{"formula": "Pb6S2SeTe3", "sg": "Cm", "xc": "vdW-DF-cx", "remark": "doubtful: it includes the strain energy of another functional's geometry", "formation energy [eV/atom]": -0.5}
{"formula": "TiP2S6", "sg": "R3", "xc": "EV93", "hole effective mass (harmonic mean over directions) [m_e]": 1.421}
{"formula": "GaPtZr4", "sg": "I422", "case": "(100) surface plane, d_slab = 6.7 Å", "xc": "r²SCAN", "E_surf [J m⁻²]": 1.9}
{"formula": "SnSi3CGe3", "sg": "Pmm2", "case": "P substituting for C, 1 in 4", "xc": "SOGGA", "remark": "doubtful: it includes the strain energy of another functional's geometry", "substitution energy [eV]": -1.9}
{"formula": "FeNb2V", "sg": "P4/mmm", "xc": "MACE-MPA-0 (machine-learned potential)", "mixing energy relative to Nb3Fe and V3Fe in the P4/mmm structure [meV/atom]": 2.856}
{"formula": "ZrCoSi", "sg": "P4/nmm", "case": "(100) surface, 5.6 Å film", "xc": "r²SCAN", "mean nearest-neighbour distance [angstrom]": 2.386, "film thickness (nucleus to nucleus) [angstrom]": 3.889, "minimum interatomic distance [angstrom]": 2.236}
{"formula": "Hf5N6Y", "sg": "C2/m", "case": "(010) surface plane, d_slab = 14.5 Å", "xc": "BEEF-vdW", "calculated VBM–CBM gap [eV]": 0.0}
{"formula": "nickel monosilicide", "sg": "Pmmn", "case": "Ga dopant on a Ni site, 1 out of 16", "xc": "PET-OMat-S (machine-learned potential)", "substitution energy [eV]": 2.6}
{"formula": "Cd3Hg2Te5", "sg": "Cm", "case": "neutral Cd-on-Hg antisite defect, supercell of 30 atoms", "xc": "HSE06", "calculated widest band gap in the vicinity of the Fermi level [eV]": 0.892, "calculated ε(lowest unoccupied) − ε(highest occupied) [eV]": 0.892}
{"formula": "AlN2Sc", "sg": "Pm", "case": "P dopant on a N site (site 3 of 6), 1 out of 12", "xc": "PET-MAD-S 1.6 (machine-learned potential)", "substitution energy [eV]": 4.7}
{"formula": "scandium(III) telluride", "sg": "P21/m", "xc": "MS1", "hole effective mass (harmonic mean over directions) [m_e]": 0.248}
{"formula": "AuGaTe2", "sg": "Ibam", "case": "2D sheet, 1L", "xc": "r²SCAN+D3(BJ)", "mean nearest-neighbour distance [angstrom]": 2.600, "distance between the outermost atomic planes [angstrom]": 3.034, "lattice parameter a [angstrom]": 6.578, "lattice parameter b [angstrom]": 7.017}
{"formula": "Sr2OsO6", "sg": "P-3", "case": "Y substituting for Sr, 1 in 6", "xc": "r²SCAN", "lattice parameter a [angstrom]": 5.483, "length of lattice vector c [angstrom]": 4.356, "average distance from the impurity site to the 12 nearest atoms [angstrom]": 2.745, "per-atom volume change ΔV/V0 [%]": -0.885}
{"formula": "palladium(II) fluoride", "sg": "Pa-3", "case": "Al dopant on a Pd site, 1 out of 8", "xc": "rMS-RPBEl", "remark": "doubtful: it includes the strain energy of another functional's geometry", "substitution energy [eV]": -7.9}
{"formula": "fergusonite LaNbO4", "sg": "C2/c", "case": "Ir substituting for Nb, 1 in 4", "xc": "r²SCAN+D3(BJ)", "remark": "doubtful", "calculated widest band gap in the vicinity of the Fermi level [eV]": 0.984, "experiment": "undoped LaNbO4 (monoclinic fergusonite, C2/c): band gap = 4.35 eV (powder, UV-vis diffuse reflectance)"}
{"formula": "Fe3LaTa2", "sg": "P4/mmm", "xc": "PET-OMat-S (machine-learned potential)", "remark": "without LO-TO splitting", "maximum zone-center phonon frequency (no LO-TO splitting) [cm⁻¹]": 261}
{"formula": "HfScZn2", "sg": "P4/mmm", "case": "(110) surface plane, d_slab = 6.9 Å", "xc": "PBEsol", "calculated VBM–CBM gap [eV]": 0.0}
{"formula": "As4HgIn4Se", "sg": "R3m", "case": "Pb dopant on an In site (site 2 of 4), x_Pb = 6.25%", "xc": "r²SCAN", "lattice parameter a [angstrom]": 4.344, "length of lattice vector c [angstrom]": 53.33, "average distance from the impurity site to the 4 nearest atoms [angstrom]": 2.766, "per-atom volume change ΔV/V0 [%]": 1.198}
{"formula": "Cu3Ga3Se2Te4", "sg": "Cc", "xc": "HSE06", "calculated widest band gap in the vicinity of the Fermi level [eV]": 1.083, "calculated ε(lowest unoccupied) − ε(highest occupied) [eV]": 1.083}
{"formula": "AlNi5Pt6", "sg": "C2/m", "case": "(100) surface plane, d_slab = 19.4 Å", "xc": "BEEF-vdW", "mean density of states in a window of roughly ±0.2 eV centred on EF [states/eV per atom]": 1.254, "spin polarization near EF [%]": -51.01, "largest atomic spin magnetic moment [Bohr magnetons]": 0.669}
{"formula": "Mg5CdS6", "sg": "C2/m", "case": "(010) surface, 11.1 Å film", "xc": "PBEsol", "valence band maximum below the vacuum level [eV]": 5.0}
{"formula": "corundum-type indium sulphide", "case": "Pd dopant on an In site, x_Pd = 25%", "xc": "PBEsol+DMFT", "largest lasting magnetic moment of any d shell in the paramagnetic regime [Bohr magnetons]": 0.128, "maximum instantaneous local moment of a d shell [Bohr magnetons]": 0.929}
{"formula": "BaGaInMg2", "sg": "I4mm", "case": "neutral Mg-site vacancy, supercell of 25 atoms", "xc": "r²SCAN", "mean density of states in a window of roughly ±0.4 eV centred on EF [states/eV per atom]": 0.553}
{"formula": "Li3NbO4", "sg": "Pmn21", "case": "(010) surface, 11.2 Å film", "xc": "r²SCAN", "E_surf [J m⁻²]": 0.5}
{"formula": "strontium hafnate", "sg": "Cmcm", "case": "Gd dopant on a Sr site (4-fold site), 1 out of 8", "xc": "PBEsol+U", "remark": "doubtful", "total magnetization of the cell [Bohr magnetons]": 7.148, "largest atomic spin magnetic moment [Bohr magnetons]": 6.889}
{"formula": "Fe4Mo", "sg": "I4/m", "case": "(110) surface plane, d_slab = 13.5 Å", "xc": "PBEsol", "mean nearest-neighbour distance [angstrom]": 2.439, "film thickness (nucleus to nucleus) [angstrom]": 12.52, "minimum interatomic distance [angstrom]": 2.397}
{"formula": "Sb4SiSe4S4", "sg": "Imm2", "xc": "PBEsol", "K0 [GPa]": 37}
{"formula": "In2NaNi2", "sg": "P-1", "xc": "PET-OMat-S (machine-learned potential)", "K0 [GPa]": 51}
{"formula": "YSc2O4", "sg": "Cmcm", "case": "N substituting for O (next to 2 Sc and 2 Y), 1 in 24", "xc": "PBEsol", "substitution energy [eV]": 2.4}
{"formula": "Cu2LaMg6", "sg": "P4/mmm", "xc": "PBEsol", "mean density of states in a window of roughly ±0.4 eV centred on EF [states/eV per atom]": 0.545}
{"formula": "OSnTi3", "sg": "Cmcm", "xc": "r²SCAN", "formation energy [eV/atom]": -1.3}
{"formula": "AsSe3Tl", "sg": "P21", "case": "(100) surface plane, d_slab = 14.3 Å", "xc": "PBEsol", "E_surf [J m⁻²]": 0.3}